Simulation summary

Task: estimate the PBEsol+D3 result for aluminium monotelluride (space group R-3m) (biaxially strained by -1.5% in the (0001) plane).
Answer: volume 29 Å^3/atom

Task: estimate the PET-OMat-S (machine-learned potential) result for Ga3CoLa (space group I4mm).
Answer: volume 19 Å^3/atom

Task: estimate the DFT-PBEsol result for NbHfC2 (space group Pmmn).
Answer: volume 12 Å^3/atom

Q: What does PET-OMAD-S+D3(BJ) (machine-learned potential) give for InSbS3 (space group Pmn21)?
A: The volume is 22 Å^3/atom.

Task: estimate the HISS result for GaVHf (space group Imma).
Answer: volume 16 Å^3/atom

Q: What does revTPSS give for RhTi2 (space group I4/mmm)?
A: The volume is 15 Å^3/atom.

Task: estimate the DFT-r2SCAN result for strontium magnesium tungstate (space group P-1).
Answer: volume 12 Å^3/atom

Q: What does PET-OMAD-S+D3(BJ) (machine-learned potential) give for TiSi2C3 (space group P3m1) (+1% biaxial strain in the (10-10) plane)?
A: The volume is 11 Å^3/atom.

Task: estimate the MACE-MPA-0 (machine-learned potential) result for W7Mo2 (space group P-3m1).
Answer: volume 16 Å^3/atom

Q: What does PET-OMAD-S (machine-learned potential) give for Zn5Sr (space group F-43m)?
A: The volume is 18 Å^3/atom.
Experimentally, Zn5Sr (Pnma) has a volume of 19.59 Å³/atom (diffraction).

Task: estimate the DFT-r2SCAN result for Ni3CuAl2 (space group P3m1).
Answer: volume 12 Å^3/atom

Task: estimate the PET-MAD-S 1.6 (machine-learned potential) result for cadmium diarsenide (space group I4122).
Answer: volume 26 Å^3/atom

Q: What does DFT (LDA) give for molybdenum (space group Im-3m)?
A: The volume is 15 Å^3/atom.
Experimentally, Mo (Im-3m) has a volume of 15.58 Å³/atom (diffraction).

Q: What does WC give for PtTeSe (space group P3m1) (remark: doubtful: it relaxed to a cell whose proportions differ from the given one's by over 8%)?
A: The volume is 22 Å^3/atom.

Q: What does optB88-vdW give for Zn2Cd3Se2S2Te (space group Imm2)?
A: The volume is 27 Å^3/atom.

Task: estimate the rVV10 result for SO2 (space group P21) (at 3 GPa).
Answer: volume 15 Å^3/atom
As measured, SO2 (Aea2) at ambient pressure has a volume of 18.45 Å³/atom (143 K, diffraction).

Task: estimate the DFT-HSE06 result for TaGeSi (space group Cmmm).
Answer: volume 15 Å^3/atom

Task: estimate the rVV10 result for ZrTi2SSe5 (space group P3m1).
Answer: volume 23 Å^3/atom

Task: estimate the PET-OMAD-S+D3(BJ) (machine-learned potential) result for CNH6F (space group R3m).
Answer: volume 8 Å^3/atom

Q: What does PET-OMat-S (machine-learned potential) give for Zn4GaSn (space group Pmmm)?
A: The volume is 18 Å^3/atom.

Task: estimate the r2SCAN+SOC result for niobium(II) sulfide (space group I41md).
Answer: volume 16 Å^3/atom
Experimentally, NbS (P-6m2) has a volume of 15.55 Å³/atom (diffraction).

Q: What does DFT-HSE06 give for MnNb2Ti (space group Immm)?
A: The volume is 16 Å^3/atom.

Task: estimate the DFT-PBEsol result for BiInCd2 (space group P4/mmm).
Answer: volume 25 Å^3/atom

Task: estimate the DFT-PBEsol result for Ba4PI4Br (space group C2/m) (biaxially strained by +0.8% in the (100) plane).
Answer: volume 45 Å^3/atom

Q: What does r2SCAN+SOC give for CaSi2Al2 (space group P4/nmm)?
A: The volume is 20 Å^3/atom.
Experimentally, CaSi2Al2 (P-3m1) has a volume of 21.11 Å³/atom (diffraction).

Q: What does PET-OMat-S (machine-learned potential) give for Ni2TiSc (space group P4/mmm)?
A: The volume is 15 Å^3/atom.

Q: What does SevenNet-l3i5 (machine-learned potential) give for WTi3CN3 (space group P4/mmm)?
A: The volume is 10 Å^3/atom.

Task: estimate the MS-PBEl result for alpha-titanium (-1% [0001] uniaxial strain).
Answer: volume 17 Å^3/atom
In experiments on unstrained Ti (P63/mmc), the volume is 17.66 Å³/atom (diffraction).

Q: What does PET-OMat-S (machine-learned potential) give for PtV2Si2 (space group Immm)?
A: The volume is 14 Å^3/atom.

Task: estimate the r2SCAN+D4 result for Te2As2S (space group R-3m).
Answer: volume 26 Å^3/atom

Q: What does PET-MAD-S 1.6 (machine-learned potential) give for ZnHgCdBeS4 (space group Pm)?
A: The volume is 21 Å^3/atom.

Q: What does DFT-r2SCAN give for CaScGa (space group P63/mmc)?
A: The volume is 24 Å^3/atom.